Calculated properties

According to GFN1-xTB (tight binding), PbSe2 (lead diselenide) [I4/mcm] ((001)-plane biaxial strain: -0.75%) has a volume of 23 Å³/atom. At the BLYP level, MgCd2Zn2S5 [Imm2] shows a volume of 25 Å³/atom. At the PBEsol+D3 level, Na2SrBr4 [C2/m] shows a volume of 31 Å³/atom. According to hybrid DFT (HSE06), Nb3Mo5 [C2] has a volume of 16 Å³/atom. At the PBEsol+D3(BJ) level, KTlS [P3m1] shows a volume of 29 Å³/atom. At the DFT (r2SCAN) level, ordered Hf0.5Zr0.5B2 [Pmmm] shows a volume of 10 Å³/atom. At the DFT-PBEsol level, HfNiP [P63/mmc] shows a volume of 14 Å³/atom. As measured, ZrSiO4 (I41/a) has a volume of 10.09 Å³/atom (diffraction). At the DFT (LDA) level, reidite (zirconium orthosilicate) [I41/a] shows a volume of 10 Å³/atom. Experimentally, KBiSe2 (R-3m) at ambient pressure has a volume of 30.22 Å³/atom (298 K, diffraction). According to MACE-MPA-0+D3(BJ) (machine-learned potential), KBiSe2 [R3m] (at 4.5 GPa) has a volume of 27 Å³/atom. According to DFT (r2SCAN), Fe6SiGe2 [P-62m] has a volume of 12 Å³/atom. At the PET-OMAD-S+D3(BJ) (machine-learned potential) level, CaCl2-type platinum(IV) oxide shows a volume of 10 Å³/atom. Experimentally, GeHfO4 (I41/a) has a volume of 10.34 Å³/atom (diffraction). At the vdW-DF level, GeHfO4 [Cmmm] shows a volume of 12 Å³/atom. At the MS-B86bl level, SrRhGa [P4/nmm] shows a volume of 25 Å³/atom. At the hybrid DFT (HSE06) level, HgInPS [R3m] shows a volume of 26 Å³/atom. According to MACE-MPA-0 (machine-learned potential), Mg2ZnCu2O5 [Imm2] has a volume of 12 Å³/atom. At the DFT-PBEsol level, NbRuIrMo [Pmmm] shows a volume of 15 Å³/atom. As measured, Ru (P63/mmc) has a volume of 13.55 Å³/atom (diffraction). According to DFT (LDA), Ru (ruthenium metal) [Fm-3m] has a volume of 13 Å³/atom. At the PET-OMAD-S (machine-learned potential) level, ordered In0.5Ga0.5S [I4/mcm] shows a volume of 22 Å³/atom. At the DFT (r2SCAN) level, SrAg2SiSSe3 [P1] shows a volume of 24 Å³/atom. At the DFT (r2SCAN) level, LaNiAs [P63/mmc] shows a volume of 21 Å³/atom. According to DFT (r2SCAN), Mg2Sc2Cu3 [R-3m] has a volume of 18 Å³/atom. In the lab, CsCaCO3F (P-62m) shows a volume of 16.19 Å³/atom (293 K, diffraction). At the hybrid DFT (HSE06) level, CsCaCO3F [P-6m2] shows a volume of 16 Å³/atom. According to HSE12, Ge4Se3Te [Cmmm] has a volume of 23 Å³/atom. At the PET-OMat-S (machine-learned potential) level, Sc2ZnO4 [R3m] (under 12 GPa pressure) shows a volume of 12 Å³/atom.